DFT results

## ordered Mo₀.₅W₀.₅Se₂ [P6̄m2, no. 187], under 1.5 GPa pressure
rev-vdW-DF2 results
lattice constant a: 3.286 Å
lattice constant c: 12.78 Å
density: 8.278 g/cm³
mean distance to the nearest neighbour: 2.537 Å
mean distance from the W site to its 6 nearest neighbours: 2.541 Å

## 3C-barium ruthenium trioxide
r²SCAN+rVV10 results
volume: 13.0 Å³ per atom
lab value: BaRuO3 (R-3m): volume 13.78 Å³/atom (diffraction)

## Ti₂Mo₅CrN₈ [P3m1, no. 156]
PET-OMat-S (machine-learned potential) results
formation energy: -0.74 eV per atom

## ordered Cd₀.₅Zn₀.₅S [P3m1, no. 156]
DFT-r2SCAN results
remark: without LO-TO splitting
highest zone-center phonon: 328 cm⁻¹

## bcc elemental iron, biaxial ε∥ = +3%, (001) plane
WC results
density of states within about 0.2 eV of the Fermi level: 0.970 states/eV per atom
mean Fermi velocity: 3.849 10⁵ m/s
spin polarisation near the Fermi level: 44.14 %
largest spin moment on one atom: 2.239 μB
energy relative to the unstrained cell: 19.39 meV/atom
lab value: unstrained Fe (bcc, Im-3m): ordered moment 2.2 μB (for Fe, 0 K, neutron diffraction)

## PdAg₅Sn₂ [Pmm2, no. 25]
LAK results
density of states within about 0.2 eV of the Fermi level: 0.283 states/eV per atom

## PtPdGeSi [Pm]
DFT-r2SCAN results
volume: 15.6 Å³ per atom

## B2 FeCo [Pm3̄m, no. 221]
PET-OMat-S (machine-learned potential) results
shear modulus (Hill average): 78.68 GPa
Young's modulus (Hill average): 205.8 GPa
elastic constant C11: 232.5 GPa
elastic constant C12: 151.7 GPa
elastic constant C44: 122.6 GPa
Poisson's ratio (Hill average): 0.308

## Ba₃GeO₅ [I4/mcm, no. 140]
rigid-ion Morse (force field) results
volume: 17.6 Å³ per atom

## PrBiSe2Cl2 [P4mm]
PBE+D3(BJ) results
formation energy: -1.42 eV per atom

## Ta₃Sn [Pm3̄n, no. 223]
DFT-r2SCAN results
density of states within about 0.2 eV of the Fermi level: 1.075 states/eV per atom

## tellurium [P3₁21, no. 152]
RPBE results
remark: without LO-TO splitting
highest zone-center phonon: 123 cm⁻¹
lab value: highest zone-centre phonon 140 cm⁻¹ (trigonal, 300 K, Raman scattering)

## SnZnO₂ [P3m1, no. 156]
DFT-PBE results
density: 5.451 g/cm³
mean distance to the nearest neighbour: 2.088 Å
lattice constant a: 3.354 Å
lattice constant c: 6.757 Å
mean distance from the Sn site to its 4 nearest neighbours: 2.456 Å

## titanic chloride [P2/c, no. 13], fixed HfCl₄ cell
DFT (LDA) results
remark: doubtful
electron effective mass: 4.29 electron masses

## SnSi₄C₃Ge₂ [R3m, no. 160], under 4 GPa pressure
GFN1-xTB (tight binding) results
density of states within about 0.2 eV of the Fermi level: 0.121 states/eV per atom

## Fe2PdPtNi4 [Pmm2]
PET-OMat-S (machine-learned potential) results
lowest optical phonon at the zone centre (negative if imaginary): 104.5 cm⁻¹

## ordered Mg₀.₅Zn₀.₅Se [R3̄m, no. 166]
DFT-PBEsol results
remark: doubtful: the cell is unstable against strain in DFT
shear modulus (Hill average): 39.65 GPa
Young's modulus (Hill average): 99.63 GPa
elastic constant C11: 122.2 GPa
elastic constant C12: 44.00 GPa
elastic constant C13: 39.29 GPa
elastic constant C33: 124.3 GPa

## HfTi2TaSi4 [Pmmm]
DFT-PBE results
lowest optical phonon at the zone centre (negative if imaginary): -33.89 cm⁻¹

## RbYAl₈ [C2/m, no. 12], biaxial ε∥ = +1%, (010) plane
DFT (LDA) results
longest distance from Rb to its first shell of neighbours: 4.317 Å
strain normal to the (010) plane: -0.858 %

## Pb2CdSeTe2 [I4mm], +3% biaxial strain in the (001) plane
DFT-PBE results
remark: doubtful
density of states within about 0.2 eV of the Fermi level: 0.051 states/eV per atom

## ordered Hf₀.₂Zr₀.₈O₂ [I4/m, no. 87], biaxial ε∥ = -0.75%, (001) plane
HSE06@PBE results
computed smallest direct gap: 5.745 eV

## Ba₄BiSb [I4mm, no. 107], biaxial ε∥ = -3%, (001) plane
PET-OMat-S (machine-learned potential) results
volume: 43.4 Å³ per atom

## ZrCrN2 [P4/mmm], on the lattice of ZrTiN2
DFT-r2SCAN results
remark: without LO-TO splitting
highest zone-center phonon: 561 cm⁻¹

## ordered Ge₀.₅Si₂.₅N₄ [Pm, no. 6], biaxial ε∥ = -1.2%, (010) plane
DFT-PBEsol results
remark: doubtful
energy relative to the unstrained cell: 5.624 meV/atom